Simulation summary

Cu2Pd5Sb (Fmmm, No. 69), zinc atom occupying a copper lattice site (Zn_Cu), 1/8 substitution / LDA (remark: doubtful: it includes the strain energy of another functional's geometry) / ΔE_sub -1.35 eV
SnY3Ge3 (Cmcm, No. 63) / r2SCAN / V/N 23.1 A^3/atom
PtMo12Si3 (Pmmm, No. 47) / SOGGA11 / density of states within about 0.4 eV of the Fermi energy 0.533 states/eV per atom
Pd3PtTe8(10-10) surface (P-3m1, No. 164), slab thickness = 7.0 Å / r2SCAN / specific surface energy 0.33 J/m^2
Ga2CuV (P4/mmm, No. 123), palladium atom occupying a copper lattice site (Pd_Cu), 1/8 substitution / SOGGA / density of states within about 0.4 eV of the Fermi energy 0.469 states/eV per atom
Ni7Sc3P4 (C2/m, No. 12), neutral missing nickel atom (v_Ni) (site 4 of 4), relative to the pure elements, supercell of 28 atoms / rMS-RPBEl (remark: doubtful: it includes the strain energy of another functional's geometry) / formation enthalpy 1.34 eV
Y2Al (Pnma), (010) surface, 5.1 Å film / PBEsol / calculated band gap 0.00 eV
Zn4TaZr5(110) surface (P4/mmm, No. 123), slab thickness = 4.7 Å / HSE06 (remark: doubtful: it includes the strain energy of another functional's geometry) / specific surface energy 1.84 J/m^2
Sn3V2Se10 (C2/m, No. 12), 2D form, 2 ML / rVV10 / density of states within about 0.2 eV of the Fermi energy 0.455 states/eV per atom / electron spin polarization in an energy window around EF 58.29 % / max. atomic spin moment ms 0.918 μ_B
PtLi2O3(010) surface (C2/m, No. 12), slab thickness = 9.0 Å / HSE06 / calculated band gap 0.74 eV; vs experimental value: bulk PtLi2O3 (C2/m): band gap 2.3 eV (UV-visible reflectance)
Ni4Si(110) surface (I4/m, No. 87), slab thickness = 3.8 Å / r2SCAN (remark: doubtful: the average over energy may be far from the value at the Fermi level itself, and can even change the other way) / density of states within about 0.2 eV of the Fermi energy 1.892 states/eV per atom
Mo2VS4 (P-1, No. 2), tungsten atom occupying a molybdenum lattice site (W_Mo), 1/8 substitution / HSE06 (remark: doubtful: the cells may differ in a second way, such as a distortion that only some of them made, so their differences needn't come from the stated change) / density of states within about 0.4 eV of the Fermi energy 0.058 states/eV per atom / max. atomic spin moment ms 2.204 μ_B
MgZrPd2 (Fm-3m) / LDA / density of states within about 0.2 eV of the Fermi energy 0.655 states/eV per atom / Fermi-surface average of vF 5.093 10⁵ m/s
Al4Fe5Si (P4/mmm, No. 123) / r2SCAN (remark: doubtful: it relaxed to a cell whose proportions differ from the given one's by over 8%) / B0 102 GPa
AlGa4N2P3 (R3m, No. 160), silicon atom occupying a gallium lattice site (Si_Ga) (site 3 of 4), 1/12 substitution / r2SCAN / lattice parameter along the a axis 3.618 angstrom / lattice parameter c 43.75 angstrom / mean dopant-site bond length (CN = 4) 1.935 angstrom / change in average atomic volume 0.485 %
NaCd4As3 (R-3m), Ga substituting for Cd (4-fold site), 1 in 16 / PBEsol / density of states within about 0.4 eV of the Fermi energy 0.112 states/eV per atom
Ga2Hf5Sb (Fmmm, No. 69) / HSE06 / density of states within about 0.4 eV of the Fermi energy 0.751 states/eV per atom
CdMn7O12 (Im-3, No. 204) / HISS / max. atomic spin moment ms 3.598 μ_B
Au3InSr4N4 (I4mm, No. 107) / r2SCAN / V/N 19.2 A^3/atom
Sr3Ba3As4P2 (P-62m, No. 189), neutral interstitial copper (Cu_i), relative to the pure elements, supercell of 36 atoms / PET-MAD-S 1.6 (machine-learned potential) / formation enthalpy 1.47 eV
Ca2HgBr6 (C2/m), sheet, 3 layers / r2SCAN+D3(BJ)-ATM / IP 7.45 eV
ZnLi2Si(0001) surface (P63/mmc, No. 194), slab thickness = 16.3 Å / PBEsol / density of states within about 0.2 eV of the Fermi energy 0.097 states/eV per atom
RhRuBaP2 (I-4m2, No. 119), neutral missing phosphorus atom (v_P), relative to the pure elements, supercell of 25 atoms / r2SCAN+SOC (remark: doubtful: it includes the strain energy of another functional's geometry) / formation enthalpy 3.58 eV
Ag2SiSe3 (P21/c, No. 14) / PBEsol / B0 38 GPa
Nb2MoGe6 (C222) / HSE06 (remark: doubtful: it includes the strain energy of another functional's geometry) / ΔEf -0.31 eV/atom
CuNi (R-3m, No. 166) / PBEsol / net spin moment 0.19 μB/atom
Zn7Ir3(100) surface (C2/m, No. 12), slab thickness = 20.0 Å / r2SCAN+SOC / WF 4.82 eV
Al10Ba7 (R-3m, No. 166), zinc atom occupying an aluminum lattice site (Zn_Al) (site 2 of 3), 1/20 substitution / PBEsol / ΔE_sub 0.20 eV
Zn5Hg2S6Te (R3m, No. 160), neutral missing mercury atom (v_Hg) (site 1 of 2), 42-atom supercell / PBEsol (remark: doubtful: the moment doesn't fit the electron count, so bands are partly filled on this k-mesh) / total spin moment ms of the cell 0.633 μ_B / max. atomic spin moment ms 0.068 μ_B
TiNaCs2F6(110) surface (Fm-3m, No. 225), slab thickness = 6.2 Å / HISS / calculated band gap 3.80 eV
Ga3In4BP8 (P2, No. 3), neutral interstitial oxygen (O_i), 32-atom supercell / DD-r2SCANH / calculated largest energy gap near the Fermi level 1.736 eV / calculated energy of the lowest unoccupied state relative to the highest occupied state 1.736 eV
AgBO2(001) surface (C2/c, No. 15), slab thickness = 3.8 Å / MACE-MPA-0 (machine-learned potential) / specific surface energy 0.41 J/m^2